DFT results

r²SCAN predicts that CuYAs2 (P4/nmm) has a lattice constant a of 3.884 Å and a lattice constant c of 9.920 Å. As measured, CuYAs2 (P4/nmm) has a = 3.888, c = 9.881 Å (293 K, diffraction).
r2SCAN+rVV10 predicts that the reaction SiHCl3(g) + H* → SiHCl2* + HCl(g) (exchange with a surface group; the two bonds swap partners) at a surface Ge atom next to Si on H-covered Si(001)-2×1 (2.36 nm² cell) has a Si-Ge distance at the transition state (a bond that the reaction forms) of 2.79 Å, a Cl-H distance at the transition state (a bond that the reaction forms) of 1.88 Å, a Si-Cl distance at the transition state (a bond that the reaction breaks) of 2.84 Å, a Ge-H distance at the transition state (a bond that the reaction breaks) of 1.83 Å and a lower bound on the transition state's imaginary frequency of 546 cm-1.